First-principles data

formula  space group  system  measured  method  remark  result
Cs$_{2}$SnBrI$_{3}$  Immm  -  -  DFT-PBEsol  -  min. optical phonon freq. at Γ (imag. as negative) 15.50 cm⁻¹
YCuOTe  P4/nmm  -  -  DFT (r2SCAN)  doubtful: two programs disagree under PBEsol  extraordinary minus ordinary refractive index -0.196
K$_{3}$AgZn$_{2}$Se$_{4}$  Cm  -  -  PET-MAD-S 1.6 (machine-learned potential)  -  min. optical phonon freq. at Γ (imag. as negative) 35.04 cm⁻¹
TaCoGe  P4/nmm  -  -  hybrid DFT (HSE06)  -  atomic volume 14 Å³ per atom
wurtzite InSb  P63mc  -4.5% biaxial strain in the (0001) plane  -  DFT (r2SCAN)  -  energy relative to the unstrained structure 46.89 meV/atom; ⟨σ$_{∥}$⟩ (tension positive) -4.999 GPa
CsH2I  Pmmn  -  -  RPA@r2SCAN  -  E$_{form}$ -0.9 eV per atom
Cu2Ga2Se3S  C2  -  -  PET-OMat-S (machine-learned potential)  -  G$_{H}$ 29.22 GPa; E$_{VRH}$ 75.98 GPa; maximum phonon frequency at Γ (simulation cell) 304.0 cm⁻¹; CuGaSe$_{2}$–CuGaS$_{2}$ mixing energy (I-42d endmembers as reference) 3.796 meV/atom; ν$_{H}$ 0.300; longitudinal wave speed c$_{L}$ in a polycrystal 4.466 km/s
rutile SnO2  P42/mnm  +0.75% biaxial strain in the (100) plane  unstrained SnO2 (P42/mnm): volume = 11.92 Å³/atom (diffraction)  PET-OMat-S+D3(BJ) (machine-learned potential)  -  atomic volume 12 Å³ per atom
Pb$_{2}$Zn$_{4}$S$_{5}$Se  R3m  -  -  SCAN0  -  calculated E$_{g}$ (direct) 2.328 eV
Ca2ZnO2ClBr  I4mm  -  -  DFT-PBEsol  -  E$_{form}$ -2.2 eV per atom
CsNaHgF$_{6}$  P312  -  -  SevenNet-0 (machine-learned potential)  -  atomic volume 22 Å³ per atom
Nb$_{5}$Cr  Cmmm  -  -  DFT-PBEsol  -  bulk modulus 189 GPa
alpha-LiMgN  F-43m  -  LiMgN (alloy, Fm-3m): band gap = 3.2 eV (photoacoustic spectroscopy)  SCAN0  -  calculated E$_{g}$ (direct) 4.794 eV
CdS  P3$_{1}$21  -  CdS (F-43m): volume = 24.81 Å³/atom (diffraction)  DFT-PBEsol  doubtful: the cell may not be fully relaxed  atomic volume 22 Å³ per atom
BaCu2Ga  C2/m  -  -  r2SCAN+SOC  doubtful  electronic DOS in a window of about ±0.4 eV centered on the Fermi energy 0.571 states/eV per atom
RbScF$_{2}$BrCl  I4/mmm  -  -  BEEF-vdW  -  atomic volume 26 Å³ per atom
Cd$_{2}$Zn$_{2}$SeTe$_{3}$  P3m1  -  -  DFT (LDA)  -  calculated electronic band gap 0.0 eV
Sc2GeSe4  Fd-3m  -  -  TM  -  average electron effective mass 0.62 mₑ
Sc$_{4}$Ag$_{4}$Al$_{3}$In  Imm2  -  -  DFT (LDA)  doubtful: it includes the strain energy of another functional's geometry  ScAgIn–ScAgAl mixing energy (P-6m2 endmembers as reference) 2.371 meV/atom
SrLiAs  P-6m2  -  -  evGW0@r2SCAN  -  calculated E$_{g}$ (direct) 1.839 eV
Ti$_{5}$Ag$_{3}$  P-4m2  -  -  hybrid DFT (HSE06)  -  calculated electronic band gap 0.0 eV
Rb3KCu4O4  Imm2  -  -  hybrid DFT (HSE06)  -  mass density 3.567 g/cc; mean distance to the closest neighbouring atom 2.149 Å; unit cell dimension a 5.411 Å; unit cell dimension b 10.16 Å; length of lattice vector c 10.39 Å; mean interatomic distance between potassium and its 2 nearest neighbouring atoms 2.801 Å
Ba$_{2}$Zn$_{3}$Ag  R-3m  -  -  DFT-PBEsol  -  bulk modulus 39 GPa
ZrSnS$_{2}$Se$_{2}$  Cm  -  -  DFT (LDA)  -  electronic DOS in a window of about ±0.2 eV centered on the Fermi energy 0.231 states/eV per atom
Cu$_{2}$HgPbSSe$_{3}$  Cm  -  -  DFT (r2SCAN)  -  mass density 6.764 g/cc; mean distance to the closest neighbouring atom 2.413 Å; unit cell dimension a 8.255 Å; unit cell dimension b 8.237 Å; length of lattice vector c 7.116 Å; lattice angle β of the conventional cell 125.3 °
cubic perovskite BaFeO$_{3}$  -  at p = 6 GPa  BaFeO3 (R3m) at ambient pressure: volume = 13.08 Å³/atom (293 K, diffraction)  WC  -  atomic volume 11 Å³ per atom
Ta$_{4}$CO$_{3}$  Pm-3m  -  -  TM  -  atomic volume 11 Å³ per atom
HfPtSe3Te  P3m1  -  -  r2SCAN+D3(BJ)  -  unit cell dimension a 3.800 Å; length of lattice vector c 11.97 Å; mass density 8.186 g/cc; mean distance to the closest neighbouring atom 2.628 Å; minimum distance from Pt to its nearest neighbors 2.558 Å; d$_{max}$ from Pt to its first coordination shell 2.622 Å
RbZnAs  P6$_{3}$/mmc  lattice parameters set to KZnAs values  -  hybrid DFT (HSE06)  -  calculated electronic band gap 1.3 eV
rhombohedral BiAlO$_{3}$  -  -  -  hybrid DFT (HSE06)  -  atomic volume 11 Å³ per atom
Y$_{2}$ScInN$_{4}$  Pmmm  -  -  DFT-PBEsol  doubtful  ε(0) 176
CaPdAg4  F-43m  -1% biaxial strain in the (111) plane  -  DFT (LDA)  -  calculated electronic band gap 0.0 eV